First-principles data

crystal	symmetry	system	functional	remark	maximum zone-center phonon frequency (no LO-TO splitting) [cm⁻¹]	expt.
Al₃BN₂As₂	Cm	-	r²SCAN	without LO-TO splitting	773	-
PtIn₂	Fm3̄m	-	r²SCAN	without LO-TO splitting	137	-
Hf₂TiN₂	R3̄m	[0001], [11̄00] shear strain component = +1.12%	r²SCAN	without LO-TO splitting	516	-
MgPb₂SnSe₄	C2/m	at 3 GPa	r²SCAN	without LO-TO splitting	212	-
Fe₃Ge	Pm3̄m	-1.6% (001) biaxial strain	SevenNet-l3i5 (machine-learned potential)	without LO-TO splitting	201	-
SnPtO₄	Cmmm	-	MACE-MPA-0 (machine-learned potential)	without LO-TO splitting	695	-
In₄BiSb₃	I4mm	at 1 GPa	MACE-MPA-0 (machine-learned potential)	without LO-TO splitting	141	-
TaSi₂C₃	Imm2	-	HSE06	without LO-TO splitting	797	-
Zr₂CoNi	P2₁/m	+1% (001) biaxial strain	EAM (force field)	doubtful: it relaxed to a cell whose proportions differ from the given one's by over 8%; without LO-TO splitting	271	-
ordered CdS₀.₂₅Se₀.₇₅	Pmn2₁	at 4.5 GPa	Stillinger-Weber (force field)	without LO-TO splitting	370	-
RbLiZnF6	P312	+1.5% uniaxial strain along [0001], other dimensions held	LDA	without LO-TO splitting	500	-
beryllium monoxide (BeO)	P4₂/mnm	-1.2% (100) biaxial strain	PBEsol	without LO-TO splitting	984	unstrained BeO (bromellite, P63mc): highest zone-centre phonon = 1097 cm⁻¹ (Raman)
HfZrN2O	I4mm	-	SevenNet-0 (machine-learned potential)	without LO-TO splitting	670	-
La2GaSi2	P4/mbm	-	HSE06	without LO-TO splitting	396	-
ordered PbSe₀.₈Te₀.₂	R3̄m	-2% (0001) biaxial strain	HSE06	without LO-TO splitting	154	-
TlGaSSe	P6₃mc	-	r2SCAN+D3(BJ)	without LO-TO splitting	297	-
TeAsCl	P63mc	-	rVV10	without LO-TO splitting	245	-
NbVAu₈	Cmmm	-	PBEsol	without LO-TO splitting	225	-
RuAu₃	Pm3̄m	-	BEEF-vdW	without LO-TO splitting	152	-
lithium hexafluorotantalate (LiTaF₆)	Fm3̄m	-	PET-MAD-S 1.6 (machine-learned potential)	without LO-TO splitting	705	-
SrIn₄	I4/mmm	constrained to the KIn₄ lattice	PBEsol	without LO-TO splitting	155	-
2H-stannic sulfide	-	+0.8% (101̄0) biaxial strain	r2SCAN+D3(BJ)	without LO-TO splitting	344	unstrained SnS2 (P-3m1): highest zone-centre phonon = 339 cm⁻¹ (single crystal, room-temperature far-infrared reflectivity)
CuSi₂	P4/mmm	-	r²SCAN	without LO-TO splitting	260	-
Au₆Bi₃Te₂Se	Cm	constrained to the Au₆Sb₃Te₂Se lattice	PBEsol	without LO-TO splitting	159	-